Simulation summary

W2MoGe2Si4 in C2/m, No. 12, (0 1 0)-oriented surface, 4.6 Å slab by r2SCAN → γ_surf 2.06 J/m²
Cs4F2ICl in P4/m, No. 83, Se_Cl center, 1-in-4 replacement by PBEsol → length of lattice vector a 8.421 angstrom, lattice constant c 4.010 angstrom, mean dopant–neighbour distance over the 8 closest atoms 3.665 angstrom, relative change in volume per atom 1.754 %
BiSbSe2Te, two-dimensional (2D) nanosheet by PBEsol → E_vac − E_VBM 5.59 eV
Cs2MnH5F in I4mm by PBE → average electron effective mass 3.90 m_0
ordered W0.5Mo0.5S2 in C2/m, No. 12, two-dimensional (2D) nanosheet, 2 layers thick by PBE+D3(BJ) → theoretical lowest direct bandgap 1.645 eV [lab value: bulk W0.5Mo0.5S2 (alloy, P63/mmc): smallest direct gap = 1.92 eV (80 K, reflectance)]
VSe2 in P-3m1, No. 164 by rev-vdW-DF2 (remark: not the ground state) → N(E) within ~0.2 eV of EF 0.757 states/eV per atom, mean magnitude of the group velocity on the Fermi surface 3.118 10⁵ m/s, spin polarization near the Fermi level 0.70 %, max. atomic spin moment ms 0.263 μ_B
ZrWTe8 in P422 by PBEsol → ΔHf -0.30 eV per atom
epsilon-TiH2, (1 0 1)-oriented surface, 12.7 Å slab by r2SCAN → vacuum work function 4.07 eV
Ni2CuAg3 in Amm2, No. 38 by EAM (force field) → Hill-averaged shear modulus GH 34.68 GPa, E_VRH 94.58 GPa, highest zone-center phonon frequency of the computed cell 209.6 cm-1, formation energy referenced to the I4/mmm phases of NiCu2 and NiAg2 29.67 meV atom⁻¹, Poisson's ratio (Hill) 0.363, longitudinal wave velocity of the polycrystalline aggregate 4.122 km/s
TiNbAl6 in C2/m, No. 12, (0 1 0)-oriented surface, 9.6 Å slab by r2SCAN → N(E) within ~0.2 eV of EF 0.553 states/eV per atom
TlGaTe2 in I4/mcm, No. 140 by CHGNet 0.3.0 (machine-learned potential) → atomic volume 32.8 Å³/atom [lab value: volume = 30.48 Å³/atom (diffraction)]
Co3NiFe8 in Pm-3m, No. 221, Ni_Co^× center, pure-element reservoirs, 24-atom supercell by r2SCAN (remark: doubtful: it includes the strain energy of another functional's geometry) → E_f -0.07 eV
CsSc3Au2Te6 in C2/m, No. 12, (1 1 0)-oriented surface, 4.0 Å slab by LDA → average nearest-neighbor distance ⟨dNN⟩ 2.783 angstrom, slab thickness between the outermost nuclei 3.732 angstrom, shortest interatomic distance 2.614 angstrom
SrCu2O2 in I41/amd, No. 141 by WC (remark: doubtful: it includes the strain energy of another functional's geometry) → ΔHf -1.38 eV per atom
Nb, (0 0 1)-oriented surface, 21.5 Å slab by revPBE (remark: doubtful: it includes the strain energy of another functional's geometry) → γ_surf 2.19 J/m² [lab value: Nb (Im-3m): mean surface energy = 2.1 J/m² (high temperature, printed temperature unit doubtful)]
MnNi2Cl6 in C2/m, sheet, 2 layers by vdW-DF-cx → electron affinity (EA) 5.66 eV
La2PI2 in P-3m1, sheet, 3 layers by PBE+D3(BJ) → average nearest-neighbor distance ⟨dNN⟩ 3.073 angstrom, out-of-plane distance between the outermost atoms 29.11 angstrom, average spacing between adjacent layers 10.81 angstrom
Hf2CN in C2/m, No. 12 by PBE → length of lattice vector a 10.79 angstrom, b 3.256 angstrom, lattice constant c 5.635 angstrom, crystal density 13.05 g/cm3, average nearest-neighbor distance ⟨dNN⟩ 2.285 angstrom, conventional unit cell angle β 100.0 °
Zn4Hg4S4TeSe3 in P3m1, No. 156 by HSE06 (remark: doubtful: it includes the strain energy of another functional's geometry) → formation energy referenced to the P3m1 phases of ZnHgSSe and ZnHgSTe 1.400 meV atom⁻¹
NaAgPdH4 in I-4m2, No. 119 by SevenNet-0 (machine-learned potential) → Hill-averaged shear modulus GH 17.70 GPa, E_VRH 48.43 GPa, highest zone-center phonon frequency of the computed cell 1885 cm-1, Poisson's ratio (Hill) 0.368, longitudinal wave velocity of the polycrystalline aggregate 4.082 km/s, polycrystalline transverse sound velocity 1.866 km/s
γ-MoC, (11-20)-oriented surface, 7.3 Å slab by LDA (remark: doubtful: it includes the strain energy of another functional's geometry) → γ_surf 3.81 J/m²
CaCdSn2O6 in R3, No. 146 by PBE → formation energy referenced to the R-3 phases of CaSnO3 and CdSnO3 -6.158 meV atom⁻¹
Ir2NiSi6 in I4/mmm, No. 139 by PBEsol → ΔHf -0.54 eV per atom
Au2PTe3I2 in Pm by PBEsol → average distance between Te and its 3 nearest neighbours 2.695 angstrom, average distance between P and its 3 nearest neighbours 2.470 angstrom
Mo4Cr4CN7 in P3m1, No. 156 by SevenNet-0 (machine-learned potential) → ΔHf -0.37 eV per atom
InAlPAs in Cc, No. 9, (0 1 0)-oriented surface, 12.2 Å slab by PBEsol → E_vac − E_VBM 5.31 eV
Cu2GaAlO4 in P-3m1, Sn substituting for Ga, 1 in 4 by revPBE (remark: doubtful: it includes the strain energy of another functional's geometry) → substitution energy E_sub 2.91 eV
TiTaSi2 in Immm, No. 71 by PBE → atomic volume 15.3 Å³/atom
In3GaP2As2 in R3m, Si substituting for As (next to 3 Ga and 1 In), 1 in 8 by r2SCAN → length of lattice vector a 4.157 angstrom, lattice constant c 41.08 angstrom, mean dopant–neighbour distance over the 4 closest atoms 2.478 angstrom, relative change in volume per atom -0.263 %
wurtzite ZnTe by GLLB-SC → theoretical lowest direct bandgap 2.134 eV [lab value: ZnTe (P63mc): band gap = 2.3 eV (nanostructure, micro-photoluminescence of single nanowires at room temperature)]
TiMoAl4 in P2/m by PBE → N(E) within ~0.4 eV of EF 0.555 states/eV per atom
ordered GaTe0.75Se0.25 in P3m1, No. 156, V_Ga^× center (site 2 of 4), 32-atom supercell by vdW-DF (remark: doubtful) → theoretical largest spacing between adjacent energy levels near the Fermi level 0.343 eV